At the HSE06@PBE level, Cd incorporated on the Zn sublattice in defect chalcopyrite zinc thiogallate (1 out of 5) shows a calculated maximum gap around the Fermi energy of 3.409 eV and a calculated E$_{LUMO}$ − E$_{HOMO}$ of 3.409 eV.
At the SevenNet-0 (machine-learned potential) level, TaVN$_2$ (#38) shows a bulk modulus B of 322 GPa.
At the r2SCAN+D3(BJ)-ATM level, a (100)-oriented surface of La$_3$Sc (#44) (film thickness 7.2 Å) shows a calculated band gap of 0.00 eV.
Experimentally, Mg0.25Zn0.75O (alloy, wurtzite, P63mc) has a band gap of 3.8 eV (film, 300 K, optical absorption). According to r2SCAN, ordered Mg$_{0.25}$Zn$_{0.75}$O (#6) has a calculated maximum gap around the Fermi energy of 1.799 eV and a calculated E$_{LUMO}$ − E$_{HOMO}$ of 1.799 eV.
When Ag (Fm-3m) is measured, the mean surface energy is 1.14 J/m² (crystal-vapour). According to PBE, a (001)-oriented surface of Ag (elemental silver) (film thickness 8.3 Å) has a surface energy per unit area of 0.83 J m-2.
According to r2SCAN, a (010)-oriented surface of ordered PtGe$_{0.5}$Si$_{0.5}$ (#11) (film thickness 7.3 Å) has a calculated band gap of 0.00 eV.
According to HSE06@PBE, K4HgP2 (R-3m) has a calculated band gap of 1.65 eV.
At the MACE-MPA-0 (machine-learned potential) level, a (001)-oriented surface of ordered Ge$_{0.4}$Si$_{0.6}$ (#12) (10.6 Å thick hydrogen-passivated film) shows an excess energy per unit surface area vs. the bulk and free H$_2$ molecules of 0.293 J m-2.
At the PBEsol level, W incorporated on the Mo sublattice in MoAg (#11) (1 out of 16) shows an energy of substitution of 0.22 eV.
According to PET-OMat-S+D3(BJ) (machine-learned potential), a neutral Mo antisite on the W site in WMoS$_3$Te (#156) (24-atom simulation cell, with respect to the elemental phases) has an E$_f$ of -0.42 eV.
According to PBE+D3(BJ), a nanosheet of α-stannous oxide (#129) (4 ML) has an energy of cleavage of 0.57 J m-2.
When GaTe (C2/m) is measured, the formation enthalpy is -78.8 kJ/mol (298 K, calorimetry). At the SevenNet-l3i5 (machine-learned potential) level, hexagonal gallium(II) telluride (remark: doubtful: it includes the strain energy of another functional's geometry) shows a heat of formation of -0.35 eV atom⁻¹.
At the LDA level, a (001)-oriented surface of CrB-type zirconium monosilicide (film thickness 17.0 Å) shows a mean density of states in a window of roughly ±0.2 eV centred on E$_F$ of 0.380 states/eV per atom.
According to r2SCAN, Si incorporated on the Sb sublattice (next to 4 Ga) in Ga$_2$AlAsSb$_2$ (#5) (1 out of 10) has a unit cell dimension a of 5.959 Å, a unit-cell edge length b of 17.82 Å, a unit-cell parameter c of 4.206 Å, a mean distance between the dopant and its 4 nearest neighbours of 2.403 Å and a lattice volume change on a per-atom basis of -1.878 %.
At the PBEsol level, a (11$\bar{2}$0)-oriented surface of CsNiCl$_3$ (cesium nickel trichloride) (#194) (film thickness 10.6 Å) shows an average distance from each atom to its closest neighbor of 2.557 Å, a vertical distance between the film's topmost and bottommost nuclei of 10.20 Å and a closest atom–atom distance of 2.311 Å.
As measured, Nb2O5 (C2/c) has a volume of 11.91 Å³/atom (diffraction). According to r2SCAN, Nb$_2$O$_5$ (niobia) (#55) has a V/N of 17.2 Å³ per atom.
At the r2SCAN level, a neutral Ti interstitial in BaTiO3 (Cmm2) (under +2.4% of biaxial strain in the (110) plane, 30-atom cell, from the pure elements) (remark: doubtful: it includes the strain energy of another functional's geometry) shows an E$_f$ of 3.10 eV.
At the PBEsol level, monoclinic GaAlO$_3$ shows a heat of formation of -2.51 eV atom⁻¹.
At the PBEsol level, a (110)-oriented surface of beta1-NiZn (film thickness 5.7 Å) shows a mean density of states in a window of roughly ±0.2 eV centred on E$_F$ of 0.428 states/eV per atom.
According to r2SCAN, a neutral Pb antisite on the Te site in PbCdTe$_2$ (#166) (calculated in a cell of 28 atoms) has a mean density of states in a window of roughly ±0.4 eV centred on E$_F$ of 0.168 states/eV per atom.
According to LDA, Se incorporated on the Te sublattice in ZrGeTe (#129) (1 out of 8) has an energy of substitution of -0.66 eV.
According to PBE+D3(BJ), ordered InP$_{0.8}$As$_{0.2}$ (#44) (remark: doubtful: it includes the strain energy of another functional's geometry) has a heat of formation of -0.18 eV atom⁻¹.
At the PBE+D3(BJ) level, the (001) surface of BaSi (Cmcm) (10.2 Å film) (remark: doubtful: it includes the strain energy of another functional's geometry) shows a surface energy per unit area of 0.73 J m-2.
According to PBE, a (11$\bar{2}$0)-oriented surface of RuPdSi$_4$ (#166) (film thickness 4.0 Å) has a mean density of states in a window of roughly ±0.2 eV centred on E$_F$ of 0.311 states/eV per atom.